crystal	symmetry	system	method	volume [Å³/atom]	measured
MgSb2O6 (magnesium antimonate)	P-31m, no. 162	-	HSE06 hybrid DFT	12	MgSb2O6 (P42/mnm): volume = 10.97 Å³/atom (diffraction)
B4 Mo3	Immm, no. 71	-	r2SCAN meta-GGA	10	-
SrHfO3 (strontium hafnate)	R-3, no. 148	+1% biaxial strain in the (0001) plane	PET-OMAD-S (machine-learned potential)	15	-
Ge1 Mg1 Pd1 Sn1 Sr1	C222_1, no. 20	-	r2SCAN+rVV10	23	-
Fe2CoGe	P4/mmm	-	BEEF-vdW	12	-
TaP (tantalum phosphide)	P-62m, no. 189	-	r2SCAN+D3(BJ)	18	-
Cu1 In3 P2 S2	P-4m2, no. 115	-	HSE06 hybrid DFT	24	-
Ba1 La1 N1 O1	R3m, no. 160	+1.5% biaxial strain in the (10-10) plane	r2SCAN meta-GGA	20	-
CaScTaPt2	I-4m2	-	PET-MAD-S 1.6 (machine-learned potential)	22	-
C2 Hf3 N2 Ti1	P4mm, no. 99	-	WC	11	-
SrLaPd2P2	P-3m1	-	PET-MAD-S 1.6 (machine-learned potential)	22	-
Pd2 Ti1	I4/mmm, no. 139	-	LAK	16	-